Computed values

According to r2SCAN, NbCoB₂ [Pnma] has a maximum atomic magnetic moment μ_max of 1.13 Bohr magnetons, a μ0M of 0.00 T, an unsigned degree of spin polarisation at EF of 0.00 % and an energy gain of the FM state over the most stable alternative spin configuration of -19 meV per magnetic atom. According to r2SCAN, Sr₂GaIrO₆ [C2/m] (remark: the magnetic order is undecided) has a maximum atomic magnetic moment μ_max of 0.81 Bohr magnetons, a μ0M of 0.20 T, an unsigned degree of spin polarisation at EF of 100 % and an energy gain of the FM state over the most stable alternative spin configuration of 0.0 meV per magnetic atom. According to r2SCAN+U, MnGe2O6 [P42/mnm] has a maximum atomic magnetic moment μ_max of 2.60 Bohr magnetons, a μ0M of 0.42 T and an energy gain of the FM state over the most stable alternative spin configuration of 1 meV per magnetic atom. At the r2SCAN level, Gd₄Co₃Ga₁₆ [P4/mmm] shows a maximum atomic magnetic moment μ_max of 7.09 Bohr magnetons, a μ0M of 0.00 T, an unsigned degree of spin polarisation at EF of 0.00 % and an energy gain of the FM state over the most stable alternative spin configuration of -17 meV per magnetic atom. At the r2SCAN level, MnCoAl₂ [I4/mmm] (remark: the magnetic order is undecided) shows a maximum atomic magnetic moment μ_max of 3.12 Bohr magnetons, a μ0M of 0.00 T, an unsigned degree of spin polarisation at EF of 0.00 % and an energy gain of the FM state over the most stable alternative spin configuration of -46 meV per magnetic atom. According to r2SCAN, CaNi3 [R-3m] (remark: the magnetic order is undecided) has a maximum atomic magnetic moment μ_max of 0.51 Bohr magnetons, a μ0M of 0.22 T, an unsigned degree of spin polarisation at EF of 53 % and an energy gain of the FM state over the most stable alternative spin configuration of 3 meV per magnetic atom. According to r2SCAN+U, Fe₂V₄O₁₃ [P2₁/c] has a maximum atomic magnetic moment μ_max of 4.00 Bohr magnetons, a μ0M of 0.00 T and an energy gain of the FM state over the most stable alternative spin configuration of -6 meV per magnetic atom. According to r2SCAN, MnCo₄Ga₅ [P4/mmm] has a maximum atomic magnetic moment μ_max of 3.18 Bohr magnetons, a μ0M of 0.00 T, an unsigned degree of spin polarisation at EF of 0.00 % and an energy gain of the FM state over the most stable alternative spin configuration of -8 meV per magnetic atom. According to r2SCAN, Nd₂Co₂In [P4/mbm] (remark: 4f moments left out) has a maximum atomic magnetic moment μ_max of 1.58 Bohr magnetons, a μ0M of 0.00 T, an unsigned degree of spin polarisation at EF of 0.00 % and an energy gain of the FM state over the most stable alternative spin configuration of -15 meV per magnetic atom. At the r2SCAN+U level, Sc₄Cr₂O₉ [P3̄c1] shows a maximum atomic magnetic moment μ_max of 2.43 Bohr magnetons, a μ0M of 0.00 T and an energy gain of the FM state over the most stable alternative spin configuration of -12.1 meV per magnetic atom. According to r2SCAN, Ti₄ZnO₂ [Cmcm] (remark: the magnetic order is undecided) has a maximum atomic magnetic moment μ_max of 0.31 Bohr magnetons, a μ0M of 0.00 T, an unsigned degree of spin polarisation at EF of 0.00 % and an energy gain of the FM state over the most stable alternative spin configuration of -5 meV per magnetic atom. According to r2SCAN, FeCo₅Ga₂ [P4/mmm] has a maximum atomic magnetic moment μ_max of 3.05 Bohr magnetons, a μ0M of 1.37 T, an unsigned degree of spin polarisation at EF of 9 % and an energy gain of the FM state over the most stable alternative spin configuration of 96 meV per magnetic atom. According to r2SCAN, Tb₂Co₃Ge₅ [Ibam] (remark: 4f moments left out) has a maximum atomic magnetic moment μ_max of 0.94 Bohr magnetons, a μ0M of 0.07 T, an unsigned degree of spin polarisation at EF of 10 % and an energy gain of the FM state over the most stable alternative spin configuration of 6 meV per magnetic atom. At the r2SCAN level, Al₂VO₅ [Cmcm] (remark: the magnetic order is undecided) shows a maximum atomic magnetic moment μ_max of 0.78 Bohr magnetons, a μ0M of 0.15 T and an energy gain of the FM state over the most stable alternative spin configuration of 0.0 meV per magnetic atom. According to r2SCAN, Mn3Co3Ga2 [P-4m2] has a maximum atomic magnetic moment μ_max of 3.38 Bohr magnetons, a μ0M of 0.73 T, an unsigned degree of spin polarisation at EF of 74 % and an energy gain of the FM state over the most stable alternative spin configuration of -104 meV per magnetic atom. At the r2SCAN level, Ta₆Mo₅Co [Immm] shows a maximum atomic magnetic moment μ_max of 1.25 Bohr magnetons, a μ0M of 0.00 T, an unsigned degree of spin polarisation at EF of 0.00 % and an energy gain of the FM state over the most stable alternative spin configuration of -21 meV per magnetic atom. According to r2SCAN, TiVN₂ [R3̄m] has a maximum atomic magnetic moment μ_max of 1.40 Bohr magnetons, a μ0M of 0.00 T, an unsigned degree of spin polarisation at EF of 0.00 % and an energy gain of the FM state over the most stable alternative spin configuration of -197 meV per magnetic atom. According to r2SCAN, Fe8Ga2Sn [C2/m] has a maximum atomic magnetic moment μ_max of 2.79 Bohr magnetons, a μ0M of 1.69 T, an unsigned degree of spin polarisation at EF of 28 % and an energy gain of the FM state over the most stable alternative spin configuration of 59 meV per magnetic atom. At the r2SCAN+U level, Bi₂MgMnO₆ [R3] shows a maximum atomic magnetic moment μ_max of 2.59 Bohr magnetons, a μ0M of 0.00 T and an energy gain of the FM state over the most stable alternative spin configuration of -2 meV per magnetic atom. According to r2SCAN+U, Cu₂MgSiO₅ [C2/m] has a maximum atomic magnetic moment μ_max of 0.70 Bohr magnetons, a μ0M of 0.00 T and an energy gain of the FM state over the most stable alternative spin configuration of -8 meV per magnetic atom. At the r2SCAN+U level, La2FeAlO6 [P21/c] shows a maximum atomic magnetic moment μ_max of 4.00 Bohr magnetons, a μ0M of 0.00 T and an energy gain of the FM state over the most stable alternative spin configuration of -12 meV per magnetic atom. At the r2SCAN+U level, In₃VO₆ [Ibca] shows a maximum atomic magnetic moment μ_max of 1.58 Bohr magnetons, a μ0M of 0.00 T and an energy gain of the FM state over the most stable alternative spin configuration of -2.8 meV per magnetic atom. At the r2SCAN level, TaMnSi [P6̄2m] shows a maximum atomic magnetic moment μ_max of 2.56 Bohr magnetons, a μ0M of 0.00 T, an unsigned degree of spin polarisation at EF of 0.00 % and an energy gain of the FM state over the most stable alternative spin configuration of -138 meV per magnetic atom. According to r2SCAN+U, Ge2VO6 [P42/mnm] has a maximum atomic magnetic moment μ_max of 0.82 Bohr magnetons, a μ0M of 0.00 T and an energy gain of the FM state over the most stable alternative spin configuration of -8 meV per magnetic atom. According to r2SCAN, L10 FePd has a maximum atomic magnetic moment μ_max of 3.26 Bohr magnetons, a μ0M of 1.49 T, an unsigned degree of spin polarisation at EF of 59 % and an energy gain of the FM state over the most stable alternative spin configuration of 88 meV per magnetic atom. Experiment gives it an ordered moment of 3.01 μB (for Fe, extrapolated from room temperature to 0 K, by neutron diffraction). Experiment gives FePd (L1_0, P4/mmm) a saturation magnetisation of 1.382 T (298 K). According to r2SCAN, V7Zn [R-3m] (remark: the magnetic order is undecided) has a maximum atomic magnetic moment μ_max of 0.55 Bohr magnetons, a μ0M of 0.05 T and an unsigned degree of spin polarisation at EF of 1 %. According to r2SCAN, Zr₂MnFe₃ [R3̄m] has a maximum atomic magnetic moment μ_max of 2.88 Bohr magnetons, a μ0M of 0.91 T, an unsigned degree of spin polarisation at EF of 15 % and an energy gain of the FM state over the most stable alternative spin configuration of 88 meV per magnetic atom. According to r2SCAN, GdMgIn [P-62m] (remark: the magnetic order is undecided) has a maximum atomic magnetic moment μ_max of 7.23 Bohr magnetons, a μ0M of 0.00 T, an unsigned degree of spin polarisation at EF of 0.00 % and an energy gain of the FM state over the most stable alternative spin configuration of -31 meV per magnetic atom. According to r2SCAN, NpPd₈ [I4/mmm] (remark: the magnetic order is undecided) has a maximum atomic magnetic moment μ_max of 2.91 Bohr magnetons, a μ0M of 0.00 T, an unsigned degree of spin polarisation at EF of 0.00 % and an energy gain of the FM state over the most stable alternative spin configuration of -2 meV per magnetic atom. At the r2SCAN level, BiTiRuO₆ [P312] shows a maximum atomic magnetic moment μ_max of 1.54 Bohr magnetons, a μ0M of 0.00 T and an energy gain of the FM state over the most stable alternative spin configuration of -36 meV per magnetic atom. At the r2SCAN level, Nd₂Fe₁₂P₇ [P6̄] (remark: 4f moments left out; the magnetic order is undecided) shows a maximum atomic magnetic moment μ_max of 2.88 Bohr magnetons, a μ0M of 0.00 T, an unsigned degree of spin polarisation at EF of 0.00 % and an energy gain of the FM state over the most stable alternative spin configuration of -31 meV per magnetic atom. According to r2SCAN+rVV10, Ba₂MnSe₃ [Pnma] has a maximum atomic magnetic moment μ_max of 4.20 Bohr magnetons, a μ0M of 0.00 T and an energy gain of the FM state over the most stable alternative spin configuration of -39 meV per magnetic atom.